According to r2SCAN, cesium platinum iodide in Fm-3m has a volume of 43.0 Å³ per atom. Experimentally, it has a volume of 38.59 Å³/atom (diffraction).
According to PBEsol, MoZr3N4 in P-6m2 has a volume of 11.2 Å³ per atom.
At the r2SCAN level, epsilon-ZrH2 in I4/mmm (at 4 GPa) shows a resistivity times mean free path, ρλ (in the basal plane) of 19.78 10⁻¹⁶ Ω m² and a resistivity times mean free path, ρλ (along c) of 18.22 10⁻¹⁶ Ω m².
At the PBEsol level, C1 Mo1 N2 Nb2 in P-6m2 shows a resistivity times mean free path, ρλ (in the basal plane) of 14.06 10⁻¹⁶ Ω m², a resistivity times mean free path, ρλ (along c) of 108.1 10⁻¹⁶ Ω m², a Poisson's ratio (Hill average) of 0.249, a longitudinal speed of sound in a polycrystal of 8.447 km/s, a transverse speed of sound in a polycrystal of 4.883 km/s and an elastic Debye temperature of 735.3 K.
At the GW (G0W0 from PBEsol) level, NaCl-type magnesium selenide shows a computed band gap of 2.87 eV. As measured, MgSe (zinc blende, F-43m) has a band gap of 4.05 eV (300 K).
At the WC level, rocksalt barium telluride in Fm-3m (+1.5% uniaxial deformation along [110]) (remark: doubtful) shows a mean electron mass of 0.36 electron masses.
According to PBE, Cd1 Se2 Te1 Zn2 in P3m1 has a hole mass (harmonic mean over directions) of 0.176 m_e, a shear modulus (Hill average) of 20.62 GPa, a Young's modulus (Hill average) of 54.06 GPa, an elastic constant C11 of 78.69 GPa and an elastic constant C12 of 32.63 GPa.
According to PBEsol, epsilon-Ti2N in P42/mnm (+2.4% uniaxial strain along [110]) has a volume of 12.2 Å³ per atom. Experiment gives unstrained Ti2N (P42/mnm) a volume of 12.37 Å³/atom (diffraction).